- Ba3HfMn2O9 (P-3m1), +4.5% shear strain between [0001] and [11-20]: HSE06 calculated direct band gap 2.581 eV, maximum atom-resolved spin moment 2.935 μB
- Sb₂Se₂Te (R3m), [11-20], [0001] shear strain component = +2.4%: EV93 calculated direct band gap 0.556 eV
- GeH₂Br₂ (C2/c): HSE06+D3 calculated direct band gap 5.596 eV, orientationally averaged effective hole mass (harmonic average) 3.150 m_e
- SrCaSnO₄ (Cmcm): HSE06 calculated direct band gap 4.521 eV
- SrSO (Imm2): evGW0@r2SCAN calculated direct band gap 4.162 eV
- C7H4F2Se (P21/m), at 1 GPa: r2SCAN+D4 calculated direct band gap 1.481 eV
- CaZnCdSeO₆ (R3): LMBJ (remark: doubtful: the cells may differ in a second way, such as a distortion that only some of them made, so their differences needn't come from the stated change) calculated direct band gap 3.995 eV
- Sr3GeO (Pnma), +1.5% biaxial strain in the (001) plane, other dimensions held: PBEsol calculated direct band gap 0.358 eV
- F (Cmce), at 4 GPa: SCAN+rVV10 calculated direct band gap 3.875 eV
- ZrSnSe2S2 (P-4), +0.8% biaxial strain in the (110) plane: optB86b-vdW calculated direct band gap 1.083 eV
- CuScSeTe (R3m), cell parameters taken from CuGaSeTe: HSE06 calculated direct band gap 1.502 eV
- 1T-HfS₂ (P-3m1): rev-vdW-DF2 calculated direct band gap 1.794 eV
- HfO₂ (Pca2₁): RS-DDH calculated direct band gap 6.598 eV; vs measured: HfO2 (phase not stated): smallest direct gap 5.9 eV
- C₂₀H₁₈ (C2), +3.6% (001) biaxial strain: HSE06+D3 calculated direct band gap 4.163 eV, strain energy per atom 0.222 meV atom⁻¹, average in-plane stress (tensile positive) 0.289 GPa
- C₂₀H₁₄N₂S₆ (P2₁/c): r2SCAN+D3(BJ)-ATM calculated direct band gap 1.018 eV
- chalcopyrite AgInSe2 (I-42d), +1.6% uniaxial strain along [001]: r²SCAN calculated direct band gap 0.381 eV; vs measured: unstrained AgInSe2 (chalcopyrite, I-42d): band gap 1.24 eV (direct)
- 4H-SiC (P6₃mc), [1-100], [0001] shear strain component = +3.6%: GFN1-xTB (tight binding) calculated direct band gap 3.090 eV; vs measured: unstrained SiC (cubic, F-43m): smallest direct gap 6.0 eV (300 K)
- ordered Cs₂RbSb₀.₅P₀.₅ (P-6m2), cell parameters taken from Cs₄K₂SbP: HSE06 calculated direct band gap 0.864 eV
- SrLi₂Se₂ (I4₁/amd): HSE06 calculated direct band gap 3.339 eV
- CsCl-type CsBr, -2.4% biaxial (110) strain at constant perpendicular cell length: evGW0@r2SCAN calculated direct band gap 7.420 eV; vs measured: unstrained CsBr (CsCl type, Pm-3m): band gap 7.3 eV (mostly low-temperature values)
- ordered Na₀.₂₅Li₀.₇₅AuBr₂ (R-3m), +1.2% (0001) biaxial strain: HSE06 calculated direct band gap 4.057 eV, strain energy per atom 0.380 meV atom⁻¹, average in-plane stress (tensile positive) 0.222 GPa
- ordered Hf₀.₅Zr₀.₅S₁.₇₅Se₀.₂₅ (P3m1), under uniaxial strain of -1% in the [0001] direction: HSE12 calculated direct band gap 2.152 eV
- CoCl₃ (C2/m): HSE06 calculated direct band gap 3.057 eV
- PbSnTe₂ (Amm2): HSE06@PBE calculated direct band gap 1.045 eV
- Cd2SeTe (P3m1), +1% biaxial strain in the (11-20) plane: PBEsol (remark: doubtful: the gap is so narrow that the bands may be crossed or inverted) calculated direct band gap 0.052 eV
- H2Ca2O3 (P-3m1): HSE06 calculated direct band gap 5.663 eV, median photon energy of the optical transitions 11.72 eV
- Sr₂SnPbO₆ (C2/m): HSE06 calculated direct band gap 2.055 eV
- Be₂ZnS₂Se (Cmc2₁): r2SCANh calculated direct band gap 4.592 eV
- Ga2Se2Te (I41md), +0.75% biaxial strain in the (001) plane: evGW0@r2SCAN calculated direct band gap 3.227 eV
- BaPb4Te5 (Immm): WC calculated direct band gap 1.229 eV
- La₃FeGaS₇ (P6₃), ferromagnetic: HSE12s calculated direct band gap 3.654 eV, maximum atom-resolved spin moment 0.000 μB
- PbSnO₃ (R-3), under uniaxial strain of +1.5% in the [1-100] direction: r²SCAN calculated direct band gap 3.657 eV; vs measured: unstrained PbSnO3 (Fd-3m): band gap 2.8 eV (powder, UV-vis diffuse reflectance)